Q: What does GGA-PBEsol give for MoCrSi₂ (molybdenum chromium silicide) [P2₁] ((100) in-plane biaxial strain of -1.6%)?
A: The atomic volume is 12.8 Å³/atom.

Task: estimate the GGA-PBE result for Na₂H₂SbI [Pm].
Answer: atomic volume 23.9 Å³/atom

Q: What does GGA-PBEsol give for K2LuAuI6 [Fm-3m]?
A: The atomic volume is 40.2 Å³/atom.

Q: What does GGA-PBE give for bcc molybdenum?
A: The atomic volume is 15.8 Å³/atom.
Measurements on Mo (Im-3m) find a volume of 15.58 Å³/atom (diffraction).

Task: estimate the GGA-PBE result for Sn4GeSTe4 [R3m].
Answer: atomic volume 30.6 Å³/atom

Q: What does GGA-PBEsol give for Cd₃SeTe₂ [P-3m1]?
A: The atomic volume is 25.2 Å³/atom.

Q: What does GGA-PBE give for Ga₂CO [P3m1]?
A: The atomic volume is 12.8 Å³/atom.

Q: What does GGA-PBEsol give for La2PtVO6 [P4/mmm]?
A: The atomic volume is 12.4 Å³/atom.

Task: estimate the optB88-vdW result for SnNbTe₄ (tin niobium telluride) [P-6m2].
Answer: atomic volume 31.3 Å³/atom

Task: estimate the GGA-PBEsol result for rock-salt magnesium selenide.
Answer: atomic volume 20.2 Å³/atom

Task: estimate the PBE+D3(BJ) result for Ru2Cl3Br3 [Pm].
Answer: atomic volume 24.5 Å³/atom

Q: What does GGA-PBEsol give for ordered Ba₀.₅Sr₀.₅HfO₃ [Imm2] (external pressure of 10 GPa)?
A: The atomic volume is 13.2 Å³/atom.

Task: estimate the optB88-vdW result for TiSnSe₄ (titanium tin selenide) [P2/m].
Answer: atomic volume 25.3 Å³/atom

Task: estimate the PET-OMat-S+D3(BJ) (machine-learned potential) result for cubic perovskite strontium stannate (under uniaxial strain of +2% in the [111] direction).
Answer: atomic volume 13.8 Å³/atom
Experiment gives unstrained SrSnO3 (Pnma) a volume of 13.07 Å³/atom (diffraction).

Task: estimate the r2SCAN meta-GGA result for ordered Ge₀.₅Si₀.₅C [P3m1].
Answer: atomic volume 11.6 Å³/atom

Q: What does GGA-PBE give for Ti₂V₂Si₃Pd [Pmmm]?
A: The atomic volume is 13.9 Å³/atom.

Q: What does GGA-PBE give for SnZnTe₂ (tin zinc telluride) [R-3m]?
A: The atomic volume is 28.6 Å³/atom.

Q: What does GGA-PBE give for MgAg2Al [Fm-3m]?
A: The atomic volume is 17.3 Å³/atom.

Task: estimate the GGA-PBE result for CdMnTe₂ (cadmium manganese telluride) [P3m1] (remark: not the ground state).
Answer: atomic volume 33.8 Å³/atom

Task: estimate the rev-vdW-DF2 result for ZnSnS₂ (zinc tin sulfide) [P-6m2] (external pressure of 0.5 GPa).
Answer: atomic volume 26.8 Å³/atom

Task: estimate the GGA-PBEsol result for LiCd₅O₃F₅ [R3m] ((0001) in-plane biaxial strain of -1%).
Answer: atomic volume 14.8 Å³/atom

Q: What does GGA-PBE give for B2 TiPt [Pm-3m] (at 9 GPa)?
A: The atomic volume is 15.3 Å³/atom.
In experiments on TiPt (Pm-3m) at ambient pressure, the volume is 16.26 Å³/atom (diffraction).

Q: What does GGA-PBEsol give for ordered Hf₀.₅Ti₀.₅NbO₄ [Pm] (under uniaxial strain of +2.4% in the [100] direction)?
A: The atomic volume is 11.6 Å³/atom.

Q: What does MACE-MPA-0 (machine-learned potential) give for ordered In₀.₅Al₀.₅P₀.₅Sb₀.₅ [P3m1]?
A: The atomic volume is 27.5 Å³/atom.

Q: What does GGA-PBE give for CdSnO3 [C2/m] (-2% biaxial strain in the (001) plane)?
A: The atomic volume is 13.7 Å³/atom.

Task: estimate the rigid-ion Morse (force field) result for ordered Ca₀.₅Sr₀.₅TiO₃ [P4mm] (remark: doubtful).
Answer: atomic volume 11.7 Å³/atom

Q: What does SevenNet-l3i5 (machine-learned potential) give for RuPtO₄ (ruthenium platinum oxide) [Cmmm]?
A: The atomic volume is 11.2 Å³/atom.

Q: What does MACE-MPA-0 (machine-learned potential) give for AlB2-type chromium diboride [P6/mmm] (external pressure of 16 GPa)?
A: The atomic volume is 7.1 Å³/atom.
Experiment gives CrB2 (P6/mmm) at ambient pressure a volume of 7.82 Å³/atom (diffraction).

Task: estimate the GGA-PBEsol result for Bi₂RuAlO₆ (bismuth ruthenium aluminum oxide) [Fm-3m] (external pressure of 4 GPa).
Answer: atomic volume 11.2 Å³/atom

Task: estimate the SevenNet-0+D3(BJ) (machine-learned potential) result for magnesium aluminum oxide [Imma].
Answer: atomic volume 9.4 Å³/atom
When MgAl2O4 (Fd-3m) is measured, the volume is 9.45 Å³/atom (diffraction).

Task: estimate the GGA-PBE result for diamond cubic tin (external pressure of 0.5 GPa).
Answer: atomic volume 36.4 Å³/atom
When Sn (Fd-3m) at ambient pressure is measured, the volume is 34.19 Å³/atom (diffraction).

Task: estimate the Tersoff (force field) result for wurtzite zinc(II) oxide (under uniaxial strain of -2% in the [11-20] direction).
Answer: atomic volume 11.7 Å³/atom
In experiments on unstrained ZnO (P63mc), the volume is 11.90 Å³/atom (293 K, diffraction).